D022 TaAl3 [I4/mmm] (+2% uniaxial strain along [001]) was studied in DFT (PBE), where its average volume per atom equals 16.2 A^3/atom. When unstrained TaAl3 (I4/mmm) is measured, the volume is 15.75 Å³/atom (293 K, diffraction). Within DFT (r2SCAN), tetragonal SnHfSi₂O₈ [I4̄m2, #119] (remark: doubtful: it includes the strain energy of another functional's geometry) is found to have a formation energy of -2.93 eV per atom. Within DFT (PBE), Li2MnFeO4 [I-4m2] (+2% uniaxial strain along [110], other dimensions held) is found to have a density of electronic states g(E) within roughly 0.2 eV on either side of the Fermi level of 0.399 states/eV per atom, a spin polarisation of the electronic states near the Fermi level of -40.03 %, a maximum site-projected spin moment of 3.815 μB, a strain-induced change in total energy of 2.075 meV per atom and a longitudinal stress in uniaxial tension (+) or compression (−) of 4.475 GPa. GaN was studied in SCAN, where its calculated lowest direct bandgap equals 2.214 eV. Measurements on it find a band gap of 3.5 eV (hexagonal, 0 K). Within MACE-MPA-0 (machine-learned potential), cubic Ni₈CN [Fm3̄m, #225] (remark: without LO-TO splitting) is found to have an ω_max(Γ) of 600 1/cm. monoclinic Ga₃InSc₂N₆ [Pm, #6] (+2% biaxial strain in the (001) plane, other dimensions held) was studied in DFT (PBEsol) (remark: doubtful: the gap is so narrow that the bands may be inverted), where its m_h* (harmonic average over directions) equals 0.534 m_0. Within DFT (PBE), a freestanding sheet of GaS (+1.2% biaxial strain in its plane) is found to have a calculated band gap of 2.07 eV. trigonal CuAgCl₂ [P3m1, #156] was studied in GFN1-xTB (tight binding), where its wavenumber of the lowest-lying optical phonon at the Brillouin zone centre (negative if imaginary) equals 40.93 1/cm. Within DFT-LDA, monoclinic Hg₃Cd₅Te₈ [Pm, #6] (-1.5% biaxial strain in the (010) plane) (remark: doubtful: the gap is so narrow that the bands may be crossed or inverted) is found to have a calculated lowest direct bandgap of 0.032 eV. orthorhombic TiZr₂HfO₈ [Cmm2, #35] (-4.5% biaxial strain in the (001) plane) was studied in DFT (r2SCAN) (remark: doubtful), where its conduction-band effective mass equals 1.60 m_0. rhombohedral Sn₂CdCuO₆ [R3, #146] was studied in DFT (PBE), where its net magnetization equals 0.10 Bohr magnetons per atom. Within DFT (PBE), YNbO4 [I-4m2] is found to have an average volume per atom of 15.1 A^3/atom. In experiments on YNbO4 (C2/c), the volume is 12.36 Å³/atom (diffraction). monoclinic TaZrC₂ [P2/m, #10] was studied in DFT (PBE), where its crystallographic density D_x equals 10.23 g/cc, its average nearest-neighbor distance equals 2.268 angstrom, its unit cell dimension a equals 5.617 angstrom, its length of lattice vector b equals 3.238 angstrom, its cell length c equals 7.928 angstrom and its β (conventional cell) equals 90.13 °. NbWIr6 [P-6m2] (+2% uniaxial strain along [0001], other dimensions held) was studied in rSCAN, where its density of electronic states g(E) within roughly 0.2 eV on either side of the Fermi level equals 0.462 states/eV per atom. trigonal WTaN₂ [P3̄m1, #164] was studied in PW91, where its density of electronic states g(E) within roughly 0.2 eV on either side of the Fermi level equals 0.409 states/eV per atom and its average Fermi velocity equals 6.020 10⁵ m/s. monoclinic NiCo₂HfSi₄ [Pm, #6] was studied in DFT (PBE), where its average volume per atom equals 13.4 A^3/atom. Within PBE+D3(BJ), orthorhombic AlOCl [Pmmn, #59] is found to have an ε(0) of 6.7. Within PBE+SOC, rock salt BiY [Fm3̄m, #225] is found to have a density of electronic states g(E) within roughly 0.2 eV on either side of the Fermi level of 0.184 states/eV per atom and an average Fermi velocity of 6.881 10⁵ m/s. orthorhombic VTaSe₅ [Pmn2₁, #31] was studied in DFT (PBE) (remark: doubtful), where its conduction-band effective mass equals 1.53 m_0. Within vdW-DF-C09, monoclinic Al₇InP₅As₃ [Cm, #8] (on the lattice of InGa7P5As3) is found to have a conduction-band effective mass of 0.34 m_0. Within optB88-vdW, CdMn2GeO6 [P-3m1] (on the lattice of CdMn2SiO6) is found to have a net magnetization of 0.77 Bohr magnetons per atom. Within DFT (PBEsol), Na3AuO3 [P42/mnm] is found to have a crystallographic density D_x of 5.214 g/cc, an average nearest-neighbor distance of 2.117 angstrom, a unit cell dimension a of 9.400 angstrom, a cell length c of 4.526 angstrom and a ⟨d_NN⟩ (Au site, 4-fold coordination) of 2.020 angstrom. As measured, it has a density of 5.2 g/cm³ and a = 9.465, c = 4.506 Å (single crystal, X-ray diffraction). Within MACE-MPA-0 (machine-learned potential), tetragonal FeNi₃ [I4/mmm, #139] is found to have an average volume per atom of 11.2 A^3/atom. As measured, FeNi3 (Pm-3m) has a volume of 11.14 Å³/atom (diffraction). hexagonal TiSiO₄ [P6̄m2, #187] was studied in DFT-LDA (remark: without LO-TO splitting), where its ω_max(Γ) equals 1205 1/cm. Within rev-vdW-DF2, trigonal VWS₂Se₂ [P3m1, #156] is found to have a net magnetization of 0.13 Bohr magnetons per atom. Within optB88-vdW, trigonal K₃Sb₂Cl₉ [P321, #150] (-1.5% biaxial strain in the (0001) plane) is found to have a m_h* (harmonic average over directions) of 0.907 m_0. MgCd3S4 [Amm2] (-4.5% uniaxial strain along [001], other dimensions held) was studied in PET-OMat-S (machine-learned potential), where its strain-induced change in total energy equals 11.05 meV per atom and its longitudinal stress in uniaxial tension (+) or compression (−) equals -3.142 GPa. monoclinic ZrCl₄ [P2/c, #13] was studied in revTPSS, where its calculated lowest direct bandgap equals 3.744 eV. Within SevenNet-l3i5 (machine-learned potential), tetragonal ZnMgO₂ [P4/mmm, #123] is found to have a ΔE vs. C2/m order of 2.761 meV per atom. Within DFT (PBE), hexagonal Mn₂Ba₂Sb₂O [P6₃/mmc, #194] (-1% uniaxial strain along [0001]) is found to have a net magnetization of 1.39 Bohr magnetons per atom. β-AlLi was studied in DFT (r2SCAN), where its density of electronic states g(E) within roughly 0.2 eV on either side of the Fermi level equals 0.121 states/eV per atom. orthorhombic Ti₄O₇Te [Pmm2, #25] was studied in DFT (PBEsol), where its average volume per atom equals 13.7 A^3/atom.